[HSE06+D3] YHTe2 in P21/m: mean nearest-neighbor distance d_NN(Te) = 2.347 Å
[r2SCAN+D3(BJ)] SnTaTiSe₆ in P3m1, trigonal: volume = 23.4 Å³ per atom
[SevenNet-0 (machine-learned potential)] Au₃Ag₅V₂ in Amm2, orthorhombic (remark: doubtful: it relaxed to a cell whose proportions differ from the given one's by over 8%): volume = 17.0 Å³ per atom
[PET-OMat-S (machine-learned potential)] cubic pyrochlore calcium pyrotantalate, -3% [111] uniaxial strain: volume = 13.0 Å³ per atom; vs measured: unstrained Ca2Ta2O7 (Fd-3m): volume = 12.67 Å³/atom (diffraction)
[rVV10] TlScTe₃ in Cmc2₁, orthorhombic, keeping the ScInTe₃ lattice: lowest q = 0 optical phonon frequency ν_opt (minus sign if imaginary) = 16.15 cm^-1
[HSE] Ta5Nb2 in R-3m: DOS near E_F (about ±0.2 eV) = 1.031 states/eV per atom
[GGA-PBEsol] ordered Si₀.₅Ge₀.₅ in P2₁, monoclinic: volume = 19.0 Å³ per atom
[r²SCAN] Ge₃Si₂C in I-4m2, tetragonal: volume = 18.0 Å³ per atom
[r²SCAN] TaNb₂TiC₄ in Pmm2, orthorhombic: e-ph coupling constant = 0.773, mean free path of electrons at room temperature = 3.958 nm
[GGA-PBEsol] ordered Sc₀.₂₅Ga₀.₂₅Al₀.₅N in R3m, rhombohedral: lowest q = 0 optical phonon frequency ν_opt (minus sign if imaginary) = 76.94 cm^-1, mean clamped-ion dielectric constant = 5.690, static refractive index n(0) averaged over directions = 2.385, signed birefringence (n_ε − n_ω) = -0.034
[MACE-MPA-0 (machine-learned potential)] Sr2Ru4Si2AsP in Amm2, -3% uniaxial strain along [010]: lowest q = 0 optical phonon frequency ν_opt (minus sign if imaginary) = 94.23 cm^-1
[HSE] ordered Mg₀.₂₅Cd₀.₇₅S in I-42m, tetragonal: computed minimum vertical band gap = 2.686 eV
[r2SCAN+SOC] ordered Cd₀.₈Zn₀.₂S₀.₆Se₀.₄ in R3m, rhombohedral: electron effective mass = 0.13 m0
[HSE] AuRbCsI in F-43m, cubic: unit-cell edge length a = 8.901 Å, D_calc = 5.107 g cm⁻³, mean distance to the closest neighbouring atom = 3.854 Å
[GGA-PBEsol] VWC₂ in Pmm2, orthorhombic: DOS near E_F (about ±0.2 eV) = 0.731 states/eV per atom, mean magnitude of the group velocity on the Fermi surface = 3.049 10⁵ m/s, isotropic shear modulus μ (Hill approximation) = 204.8 GPa, VRH-averaged elastic modulus E = 513.0 GPa, isotropic Poisson ratio (VRH) = 0.253, speed of sound (longitudinal, polycrystalline) = 7.467 km/s
[r²SCAN] ordered Hf₀.₅Zr₁.₅O in C2/m, monoclinic: formation enthalpy = -1.95 eV per atom
[HISS] Al₄N₂PAs in I-42m, tetragonal: lowest q = 0 optical phonon frequency ν_opt (minus sign if imaginary) = 185.6 cm^-1
[LDA] AuIrBa₂N in P4/mmm, tetragonal: DOS near E_F (about ±0.2 eV) = 0.354 states/eV per atom
[LDA] Cu₂Ti in P4/nmm, tetragonal: DOS near E_F (about ±0.2 eV) = 0.483 states/eV per atom
[rev-vdW-DF2] Sb₂Se₂Te in R3m, rhombohedral, +0.5% [0001] uniaxial strain: unit-cell edge length a = 4.146 Å, cell length c = 29.25 Å, D_calc = 6.053 g cm⁻³, mean distance to the closest neighbouring atom = 2.932 Å, minimum first-shell distance around Sb = 2.844 Å, longest Sb bond length in the first coordination shell = 3.042 Å; vs measured: unstrained Sb2Se2Te (R3m): a = 4.112, c = 29.495 Å (diffraction)
[PET-OMAD-S (machine-learned potential)] Zr4BN3 in Pm-3m (remark: without LO-TO splitting): highest phonon wavenumber at q = 0 (without LO–TO splitting) = 596 cm^-1
[HSE] CoBaF₆ in R-3m, rhombohedral (remark: without LO-TO splitting): highest phonon wavenumber at q = 0 (without LO–TO splitting) = 586 cm^-1
[r2SCAN+D3(BJ)] KRbZnSe2 in Ima2: formation enthalpy = -1.23 eV per atom
[GGA-PBEsol] AsNO in Cc, monoclinic: volume = 15.2 Å³ per atom